Computed values

Tl₂MgZnH₆ (space group Fm3̄m), +0.8% biaxial strain in the (110) plane / DFT-PBEsol / calculated energy band gap: 0.68 eV
YScGaN3 (space group P3m1) / DFT-PBE (remark: doubtful: it includes the strain energy of another functional's geometry) / formation energy per atom: -1.12 eV/atom
CdO (cadmium oxide) (space group F4̄3m) / DFT-r2SCAN / atomic volume: 16.5 A^3/atom; vs measured: CdO (Fm-3m): volume 12.94 Å³/atom (diffraction)
CdZn₄S₅ (space group I4̄m2) / DFT-PBEsol / hole effective mass (harmonic mean over directions): 0.336 m0
LaPbAlTiO₆ (space group F4̄3m), +3% uniaxial strain along [001], other dimensions held / revPBE / calculated smallest valence-to-conduction band gap at the same k-point: 2.677 eV
beta-NaS (space group P63/mmc), +0.5% biaxial strain in the (0001) plane / DFT-PBEsol / out-of-plane strain ε_⊥ for the (0001) orientation: -0.225 %
VOBr (vanadium(III) oxybromide), isolated sheet, on the lattice of TiOBr / DFT-HSE06 / calculated energy band gap: 2.35 eV
Ga3V3N8 (space group Pm) / PET-OMat-S (machine-learned potential) (remark: without LO-TO splitting) / highest optical phonon frequency at Γ: 900 1/cm
PbGe₇ (space group P3m1) / PET-OMAD-S (machine-learned potential) / frequency of the lowest Γ-point optical mode (negative values denote imaginary frequencies): 28.68 1/cm
MgInSe2I (space group P2/m) / DFT-r2SCAN / average electron effective mass: 0.17 m0
Co₅Mo₃ (space group R32) / PET-OMat-S (machine-learned potential) / second-order elastic constant C44: 76.71 GPa / Voigt-Reuss-Hill Poisson ratio ν_VRH: 0.369 / longitudinal wave velocity of the polycrystalline aggregate: 5.552 km/s / transverse sound velocity v_t of the polycrystalline aggregate: 2.530 km/s / Debye temperature derived from elastic moduli: 366.1 K
In₄TeSe₂S, isolated sheet / DFT-r2SCAN (remark: doubtful) / IP: 6.03 eV